Simulation summary

PET-OMat-S (machine-learned potential) run on tetragonal RuCoNi2Si8 [#123] finished: bulk elastic modulus = 159 GPa
PET-OMat-S (machine-learned potential) run on wurtzite zinc sulphide finished: bulk elastic modulus = 73 GPa; vs experiment: bulk modulus = 76 GPa (single crystal)
rev-vdW-DF2 run on cubic lutetium dihydride [#225], in the LaH2 lattice finished: bulk elastic modulus = 15 GPa
EAM (force field) run on monoclinic Co3Pt2 [#12] finished: bulk elastic modulus = 220 GPa
DFT-PBEsol run on orthorhombic manganese(II) sulfide [#36] finished: bulk elastic modulus = 56 GPa; vs experiment: MnS (alabandite, Fm-3m): bulk modulus = 72 GPa (powder, isothermal, static compression)
PET-OMat-S+D3(BJ) (machine-learned potential) run on β-magnesium chloride [#164] finished: bulk elastic modulus = 24 GPa
PET-OMat-S (machine-learned potential) run on rhombohedral Au3Zn [#166] finished: bulk elastic modulus = 118 GPa
MACE-MPA-0 (machine-learned potential) run on rhombohedral zinc germanium nitride [#160] finished: bulk elastic modulus = 147 GPa